Benchmark for CoB2SnO6 (R-3)

Lattice constant c
- calculated, PBE+U: 15.12 Å
- calculated, r2SCAN: 14.88 Å
- lab: 14.911 Å (300 K, powder X-ray diffraction)

Lattice constant a
- calculated, r2SCAN: 4.727 Å
- calculated, PBE+U: 4.779 Å
- lab: 4.723 Å (300 K, powder X-ray diffraction)

Net moment
- calculated, r²SCAN+U: 0.3 μB/atom
- calculated, LDA+U: 0.3 μB/atom
- calculated, HLE16: 0.3 μB/atom
- calculated, PBE: 0 μB/atom
- calculated, r2SCAN: 0.3 μB/atom
- calculated, PBE+U: 0.3 μB/atom
- calculated, HSE06: 0.3 μB/atom
- calculated, PBEsol: 0.3 μB/atom
- lab: 0.213 μB (saturation moment per atom, powder, in a saturating field, 1.8 K, saturation magnetization in fields up to 14 T)